Simulation summary

[SevenNet-0 (machine-learned potential)] monoclinic SrLuAl4Ge4 (P2/m): mean atomic volume = 22.0 A^3/atom
[GFN1-xTB (tight binding)] rhombohedral InAlPAs (R3m), +2% isotropic strain within the (10-10) plane: mean atomic volume = 24.1 A^3/atom
[SevenNet-0 (machine-learned potential)] tetragonal PbSi2N4 (I-42d): mean atomic volume = 12.2 A^3/atom
[SevenNet-0 (machine-learned potential)] Cd3BeS3Se (R3m): mean atomic volume = 23.5 A^3/atom
[PET-OMat-S (machine-learned potential)] In2Te5 (I4/m): mean atomic volume = 36.9 A^3/atom; vs experiment: In2Te5 (C2/c): volume = 35.19 Å³/atom (diffraction)
[AM05] ε-tantalum nitride (P-62m): mean atomic volume = 11.2 A^3/atom; vs experiment: volume = 11.34 Å³/atom (diffraction)
[PET-OMat-S (machine-learned potential)] hexagonal Co2Cu2InAl (P-6m2): mean atomic volume = 13.5 A^3/atom
[PET-OMat-S (machine-learned potential)] MgZnSe2 (P3m1): mean atomic volume = 25.3 A^3/atom